| compound | space group | theory | remark | result | experiment |
|---|---|---|---|---|---|
| cubic perovskite KTaO₃ | - | rVV10 | - | cell volume per atom 13.0 Å³/atom | volume = 12.69 Å³/atom (298 K, diffraction) |
| rhombohedral CdMgSSe | R3m, rhombohedral | MS2 | - | cell volume per atom 25.6 Å³/atom | - |
| rhombohedral HfMg₂B₆ (hafnium magnesium boride) | R-3m, rhombohedral | r2SCAN meta-GGA | doubtful: it includes the strain energy of another functional's geometry | ΔE_mix vs. P6/mmm MgB₂ and P6/mmm HfB₂ 64.94 meV/atom | - |
| rhombohedral Zr₂TaB₆ (zirconium tantalum boride) | R-3m, rhombohedral | DFT (PBE) | - | DOS within ~0.4 eV of EF 0.207 states/eV per atom; Hill-averaged shear modulus GH 223.6 GPa; isotropic Young's modulus in the Voigt–Reuss–Hill (VRH) scheme 521.7 GPa; frequency of the highest optical mode at Γ in the computed cell 777.3 cm⁻¹; ΔE_mix vs. P6/mmm ZrB₂ and P6/mmm TaB₂ -14.64 meV/atom; ν_VRH 0.167 | - |